| Compound | Space group | System | lab value | Theory | Remark | Result |
|---|---|---|---|---|---|---|
| 4Hb-TaS2 | P6_3/mmc | -1.5% [1-100] uniaxial strain | - | r2SCAN+rVV10 | - | electronic density of states near the Fermi level (within about 0.4 eV) 0.495 states/eV per atom |
| Ba5B3O9F | Cm | - | Ba5B3O9F (Pnma): volume 16.12 Å³/atom (293 K, diffraction) | SevenNet-l3i5+D3(BJ) (machine-learned potential) | - | mean atomic volume 17.6 Å³ per atom |
| Co2Se | Cmcm | on the lattice of Co2Te | - | PBEsol+DMFT | - | long-time d-shell moment in the paramagnet (maximum over sites) 0.592 μB; largest equal-time local magnetic moment of any d shell 1.588 μB; quasiparticle mass enhancement 1/Z 1.944 |
| chalcopyrite MgSiAs2 | I-42d | - | band gap 1.83 eV | hybrid DFT (HSE06) | - | calculated bandgap 1.84 eV |
| Sn4C2TeSe | P-6m2 | pressure: 6 GPa | - | HISS | - | calculated bandgap 0.00 eV |
| Ba3Y4O9 | R3 | biaxially strained by -2.4% in the (0001) plane | - | DFT (PBEsol) | - | mean atomic volume 16.1 Å³ per atom |
| SnC | R3m | - | - | SG4 | - | calculated lowest direct band-gap energy E_dir 0.864 eV |
| CdSn2S3 | Cmcm | - | - | hybrid DFT (HSE06) | - | calculated bandgap 0.00 eV |
| BaHfSb2O8 | C2/m | - | - | DFT-LDA | - | effective mass of electrons 0.45 m_0 |
| PtSiGe | Imma | - | - | DFT (PBEsol) | - | electronic density of states near the Fermi level (within about 0.4 eV) 0.341 states/eV per atom; energy relative to the ordered P4/nmm structure 13.66 meV atom⁻¹ |
| Fe5Co6In | Immm | biaxially strained by +0.8% in the (001) plane | - | PBEsol+DMFT | - | long-time d-shell moment in the paramagnet (maximum over sites) 2.463 μB; largest equal-time local magnetic moment of any d shell 2.702 μB |
| Sb2Ga2S3Te3 | R3m | - | - | mBEEF | doubtful: so small a gap may close between the k-points | calculated bandgap 0.07 eV |